DFT results

FeCl₂ (ferrous chloride) (Pnnm)
functional: r2SCAN+U
maximum local magnetic moment: 3.61 μB
Js: 0.00 T
lowest energy among non-FM spin configurations, referenced to FM: -30 meV per magnetic atom
experiment: FeCl2 (R-3m): ordered moment 4.5 μB (for Fe, neutron diffraction); FeCl2 (phase not stated): saturation magnetisation 0.758 T (single crystal, along c, 1.3 K, field-induced saturation of a metamagnet)

AcI₃ (actinium iodide) (P6₃/m)
functional: r2SCAN+rVV10
theoretical band-gap energy: 3.26 eV

Mg₃Cu₄Be₅ (P1)
functional: r2SCAN
ρ: 4.39 g cm⁻³
cohesion energy: 3.38 eV per atom
total density of states (TDOS) at EF: 0.25 per eV per atom

Na₃ZnMnO₅ (P2₁)
functional: r2SCAN
remark: the magnetic order is undecided
net magnetic moment μ: 0.00 μB per atom

KCuCrSe3 (Cmcm)
functional: PBE
maximum local magnetic moment: 2.69 μB
Js: 0.20 T
absolute DOS spin polarization at EF: 64 %
lowest energy among non-FM spin configurations, referenced to FM: 2 meV per magnetic atom

UMn₂N (P4/nmm)
functional: r2SCAN+rVV10
net magnetic moment μ: 0.70 μB per atom

WSb₂O₆ (Fmm2)
functional: optB86b-vdW
theoretical band-gap energy: 2.06 eV
experiment: WSb2O6 (P-1): band gap 2.42 eV (nanostructure, UV-vis absorption edge of a suspension)

CaMoTeO6 (P-421m)
functional: r2SCAN+U
formation energy from the elements: -2.10 eV per atom

Mg3TiCo4Ge4 (Pm)
functional: r2SCAN
net magnetic moment μ: 0.00 μB per atom

LaMgCuAg (F-43m)
functional: r2SCAN
mean atomic volume: 22.1 Å3/atom

IrAl₂ (P6₄22)
functional: PBE
theoretical band-gap energy: 0.00 eV

YCoO₃ (yttrium cobaltite) (Pnma)
functional: PET-MAD corrected by r2SCAN+U
α_max − α_min among the a, b and c axes (300 K to 1200 K, MD, DFT-corrected potential): 12.0 10⁻⁶/K
mean αL (300–1200 K) from MD with a DFT-corrected interatomic potential: 9.5 10⁻⁶/K
absolute value of the average linear CTE (300–1200 K): 9.5 10⁻⁶/K

PbF₃ (R3̄)
functional: r2SCAN+rVV10
mean atomic volume: 16.9 Å3/atom

MgAgPb (F4̄3m)
functional: r2SCAN
ρ: 7.73 g cm⁻³
decomposition energy (negative if stable): 74 meV atom⁻¹
cohesion energy: 2.53 eV per atom
total density of states (TDOS) at EF: 0.33 per eV per atom

HfBe5 (P6/mmm)
functional: PBE
G-modulus: 115.5 GPa
E: 268 GPa

AgMn₂FeSe₄ (I4̄2m)
functional: HSE06
theoretical band-gap energy: 1.81 eV